We ran LDA on Bi4Pd4Zr3 [I-42m] (remark: doubtful: the gap is so narrow that the bands may be inverted) and found that its effective mass of electrons is 0.25 mₑ.
When Al3Ni [C2/m] is calculated with HSE06 (remark: doubtful: it relaxed to a cell whose proportions differ from the given one's by over 8%), the electronic density of states near the Fermi level (within about 0.2 eV) is 0.280 states/eV per atom and the Fermi-surface average of v_F is 9.444 10⁵ m/s.
We ran PET-MAD-S 1.6 (machine-learned potential) on PbBi3Zr4La4 [I4mm] and found that its aggregate shear-wave velocity V_S is 1.764 km/s and its Debye temperature Θ_D from the average sound velocity is 190.3 K.
When Cu2Sc2Ba3O5S2 [I4/mmm] is calculated with HSE06, the computed lowest direct band-gap energy E_dir is 2.990 eV. In experiments on it, the band gap is 3.27 eV (powder, diffuse reflectance).
We ran optPBE-vdW on BiRuTiLi [F-43m] and found that its E_f is -0.3 eV atom⁻¹.
When NbLi2PO6 [R-3] is calculated with SevenNet-0 (machine-learned potential), the volume per atom is 9 Å³/atom.
When NaK2SbS2Se2 [Fmm2] is calculated with r²SCAN (remark: doubtful: the cell and its end members may not have kept one structure), the energy of mixing ΔE_mix (reference states: Na3SbS2Se2 and K3SbS2Se2, both in space group Fmm2) is -2.909 meV per atom.
We ran rigid-ion Morse (force field) on rutile GeO2 [P42/mnm] (+2.25% shear strain between [001] and [110]) (remark: without LO-TO splitting) and found that its highest optical phonon frequency at Γ is 976 1/cm. In experiments on unstrained GeO2 (rutile-type, P42/mnm), the highest zone-centre phonon is 873 cm⁻¹ (300 K, micro-Raman spectroscopy).
When ordered Mg0.5Cd0.5GeAs2 [I-4] (uniaxial [100] strain of +2%) is calculated with PBEsol, the strain energy E_s is 1.613 meV per atom and the applied uniaxial stress (σ > 0 for tension) is 1.067 GPa.
We ran r²SCAN on Au2Ni3Y [P6/mmm] (constrained to the YNi3Cu2 lattice) and found that its net magnetic moment μ is 0.1 μB/atom.
We ran r²SCAN on Rb2AcBiS4 [P2/m] and found that its harmonic average of the effective mass of holes over crystal directions is 0.822 mₑ.
When GaRuSr2 [R3m] (biaxially strained by +1.5% in the (0001) plane) is calculated with HSE06 (remark: without LO-TO splitting), the highest optical phonon frequency at Γ is 224 1/cm.
We ran r²SCAN on CuNiRhTa [I-4m2] and found that its E_f is -0.4 eV atom⁻¹.
We ran TM on ZrGe [P21/m] and found that its electronic density of states near the Fermi level (within about 0.4 eV) is 0.386 states/eV per atom.
We ran PBEsol on KBiSe2 [R3m] and found that its ε(0) is 30.
We ran PBEsol+SOC on NiRuBaO6 [P312] (remark: doubtful: the gap is so narrow that the bands may be crossed or inverted) and found that its computed lowest direct band-gap energy E_dir is 0.203 eV.
When AlAg2 [P21/m] is calculated with PET-OMAD-S (machine-learned potential), the E_f is -0.1 eV atom⁻¹.
We ran r²SCAN on SrCa2Au [P4mm] and found that its a is 3.801 angstrom, its lattice parameter c is 9.705 angstrom, its theoretical density is 4.320 g/cm^3 and its average nearest-neighbour interatomic distance is 3.337 angstrom.
We ran SevenNet-l3i5 (machine-learned potential) on PtV [Cmmm] and found that its volume per atom is 14 Å³/atom. Measurements on PtV (P4/mmm) find a volume of 14.08 Å³/atom (diffraction).
We ran HISS+SOC on ordered K0.5Rb0.5LiTe [P4mm] and found that its computed bandgap energy is 3.2 eV.
We ran r²SCAN on GaZn2Ca3 [P4/mmm] (biaxially strained by +0.5% in the (100) plane) and found that its volume per atom is 24 Å³/atom.
We ran PBEsol on TaGa2AsO8 [Cmmm] and found that its volume per atom is 10 Å³/atom.
When MoTaAs2 [Imm2] is calculated with PBEsol+DMFT, the largest persistent d-electron local moment in the paramagnet is 0.050 μB, the largest instantaneous d-shell magnetic moment is 1.755 μB and the quasiparticle mass enhancement 1/Z is 1.060.
When Ga3SbN3As [P3m1] is calculated with PBEsol, the electronic density of states near the Fermi level (within about 0.2 eV) is 0.233 states/eV per atom, the c11 is 129.1 GPa, the c12 is 80.50 GPa, the c13 is 7.40 GPa, the c33 is 78.81 GPa and the c44 is -6.47 GPa.